Calculated properties

BN in P-6m2, hexagonal, (0001) biaxial strain, ε_∥ = -3%, ε_⊥ = 0
functional: LDA
E_strained − E_unstrained: 59.82 meV per atom
direction-averaged in-plane stress σ_ip (positive for tension): -39.55 GPa

ZrGeO4 in I4_1/a, tetragonal
functional: rigid-ion Morse (force field)
volume per atom: 10.5 Å³ per atom
experimental value: volume = 10.41 Å³/atom (diffraction)

ScInAlN3 in P3m1, trigonal
functional: PBEsol
volume per atom: 10.7 Å³ per atom

CuAu-ordered Ga0.5Al0.5N in P-4m2, tetragonal, +0.5% equibiaxial strain in (001)
functional: HSE06@PBE
calculated band gap: 4.14 eV

In in I4/mmm
functional: PBE
volume per atom: 27.5 Å³ per atom
experimental value: volume = 25.49 Å³/atom (diffraction)

HfTaVC2 in R3m, rhombohedral
functional: PBEsol
near-Fermi-level density of states (DOS, window half-width ≈ 0.2 eV): 0.395 states/eV per atom
direction-averaged ω_p: 2.639 eV
ħω_p,ab: 2.664 eV
c-axis Drude plasma frequency: 2.586 eV
directionally averaged resistivity–mean free path product: 20.53 10⁻¹⁶ Ω m²
in-plane ρλ product: 19.61 10⁻¹⁶ Ω m²

SnSi5 in I-4m2, +3% biaxial strain in the (001) plane, other dimensions held
functional: LAK
calculated minimum direct band gap: 0.811 eV

chalcopyrite-type NaPN2, +4.5% equibiaxial strain in (001)
functional: HSE06@PBE
calculated band gap: 5.82 eV